[B3LYP] Cr7C3 (heptachromium tricarbide) (Pnma): energy of formation = 0.3 eV per atom [expt.: formation enthalpy -149.2 kJ/mol (298 K, adiabatic oxygen combustion calorimetry)]
[vdW-DF3-opt2] triclinic ruthenium tetraphosphide: energy of formation = -0.5 eV per atom
[rVV10] Nd3Ni13B2 (P6/mmm): energy of formation = -0.4 eV per atom
[vdW-DF-cx] orthorhombic palladium diselenide: energy of formation = -0.3 eV per atom
[MACE-MPA-0 (a learned potential that was trained on PBE), at its own relaxed structure and not DFT's] Heusler Pd2TiSn (Fm-3m): energy of formation = -0.6 eV per atom
[GGA-PBEsol] tetragonal barium titanate: energy of formation = -3.2 eV per atom [expt.: formation enthalpy -1659.8 kJ/mol (298 K)]
[SCAN] AlBr3 (aluminum bromide) (P21/c): energy of formation = -1.2 eV per atom [expt.: formation enthalpy -516 kJ/mol (298 K)]
[AM05] Ti5Si3 (pentatitanium trisilicide) (P63/mcm): energy of formation = -0.9 eV per atom [expt.: formation enthalpy -592 kJ/mol (high-temperature direct synthesis calorimetry)]
[revPBE] NaV2O5 (Pmmn): energy of formation = -2.2 eV per atom
[r2SCANh] CsIO3 (cesium iodate) (R3m): energy of formation = -1.0 eV per atom [expt.: CsIO3 (phase not stated): formation enthalpy -526.3 kJ/mol, or -1.091 eV/atom (298 K)]
[HSE] hexagonal vanadium diboride: energy of formation = -0.8 eV per atom [expt.: formation enthalpy -212 kJ/mol, or -0.733 eV per atom (at 298 K, by solute-solvent drop calorimetry)]
[BLYP] monoclinic strontium aluminate: energy of formation = -3.3 eV per atom [expt.: formation enthalpy -2338.9 kJ/mol, or -3.463 eV/atom (298 K)]
[HSE06+D3] diaspore (aluminum oxyhydroxide): energy of formation = -2.5 eV per atom [expt.: formation enthalpy -1998.9 kJ/mol for Al2O3(H2O) (diaspore, 298 K)]
[HSE06+D3] GaAs (gallium arsenide): energy of formation = -0.4 eV per atom [expt.: formation enthalpy -17 kcal/mol, or -0.369 eV/atom (298 K)]
[HSE06+D3] B2 ScRu (Pm-3m): energy of formation = -0.7 eV per atom [expt.: formation enthalpy -89 kJ/mol, or -0.4612 eV/atom (powder, direct synthesis calorimetry)]
[vdW-DF2] γ′-tetrairon nitride (Pm-3m): energy of formation = 0.0 eV per atom [expt.: formation enthalpy -11.1 kJ/mol (roaldite, 298.15 K)]
[PBE+D3] KB3O5 (potassium triborate) (P21/c): energy of formation = -2.4 eV per atom [expt.: K2B6O10 (phase not stated): formation enthalpy -1107.4 kcal/mol (polycrystal, 298 K, solution calorimetry)]
[BEEF-vdW, with its ensemble's spread] WAl4 (Cm): energy of formation = -0.1 eV per atom
[HSEsol] InSb2S4Cl (C2/m): energy of formation = -0.5 eV per atom
[LAK] trigonal lithium hexafluorozirconate: energy of formation = -3.8 eV per atom
[SCAN] Th3Si2 (P4/mbm): energy of formation = -0.6 eV per atom [expt.: formation enthalpy -284.9 kJ/mol (tetragonal, 298 K)]
[rVV10] beta-Ga2O3 (C2/m): energy of formation = -2.0 eV per atom [expt.: formation enthalpy -1080 kJ/mol (298 K)]
[HSE06+D3] spinel zinc cobaltite: energy of formation = -1.5 eV per atom
[r²SCAN] MoPt2-type VPt2 (Immm): energy of formation = -0.6 eV per atom [expt.: formation enthalpy -111.6 kJ/mol (direct synthesis calorimetry at 1473 K)]
[BEEF-vdW, with its ensemble's spread] L21 Ru2TiSn: energy of formation = -0.6 eV per atom
[HSE] Rh2VSn (I4/mmm): energy of formation = -0.8 eV per atom
[r²SCAN] B1 hafnium nitride: energy of formation = -1.9 eV per atom [expt.: formation enthalpy -1.936 eV/atom (298 K, Kubaschewski thermochemical tables)]
[r2SCAN+D4] antifluorite lithium telluride: energy of formation = -1.2 eV per atom [expt.: formation enthalpy -355.64 kJ/mol (298.15 K)]
[SCAN] zinc-blende HgSe (F-43m): energy of formation = -0.2 eV per atom [expt.: formation enthalpy -43.3 kJ/mol]
[PBE+D3] tetragonal cesium superoxide (I4/mmm): energy of formation = -0.9 eV per atom [expt.: formation enthalpy -295 kJ/mol, or -1.02 eV/atom (CaC2 type)]
[r2SCAN+D3] ferroelectric sodium nitrite: energy of formation = -1.0 eV per atom [expt.: formation enthalpy -358.7 kJ/mol (298 K)]
[DFT-LDA] CdSiO3 (P21/c): energy of formation = -2.4 eV per atom [expt.: formation enthalpy -1189 kJ/mol (monoclinic, 298 K)]